compound & space group & system & functional & remark & E_form [eV/atom] & expt. \\
\hline
La2Y6AgAu3 & I4mm, #107 & - & SOGGA & - & -0.5 & - \\
SnGeBi4Te8 & Cm, #8 & 2D sheet, 1 layer & r²SCAN+D3(BJ) & - & -0.2 & - \\
MnFeCo3Ni2Pd & P-1, #2 & - & hybrid DFT (HSE06) & doubtful: it includes the strain energy of another functional's geometry & -0.2 & - \\
Li2CuPS4 & Aem2, #39 & - & hybrid DFT (HSE06) & - & -0.8 & - \\
ScSb & P63/mmc, #194 & - & OFR2 & doubtful: it includes the strain energy of another functional's geometry & -1.1 & ScSb (Fm-3m): formation enthalpy -224 kJ/mol (298 K, direct synthesis calorimetry) \\
WMo4S4Se6 & Cm, #8 & 2D sheet, 1 layer & DFT (r2SCAN) & doubtful: it includes the strain energy of another functional's geometry & -0.8 & - \\
Ta3Ru3GeSi2 & P-62m, #189 & - & optB88-vdW & doubtful: it includes the strain energy of another functional's geometry & -0.4 & - \\
Hf2CuGa & Fm-3m, #225 & - & DFT (PBEsol) & - & -0.3 & - \\
W2B3 & Imm2, #44 & - & DFT (r2SCAN) & - & -0.3 & - \\
NbW2Se6 & Cm, #8 & - & r²SCAN+D3(BJ) & - & -0.7 & - \\
Cd2Hg8Se3STe6 & Pm, #6 & - & DFT (PBEsol) & - & -0.2 & - \\
Mo3WCr9 & R3m & - & DFT (r2SCAN) & - & 0.3 & - \\
IrCo2Cu2Al5 & C2/m, #12 & - & DFT (PBEsol) & - & -0.4 & - \\
Ba3Au3In6SiGe2 & Fmm2, #42 & - & DFT (r2SCAN) & - & -0.6 & - \\
Fe3B2 & P4/mbm, #127 & - & DFT-LDA & doubtful: it includes the strain energy of another functional's geometry & -0.4 & - \\
LaCuAlSi2 & I-4m2 & - & DFT (PBEsol) & - & -0.5 & - \\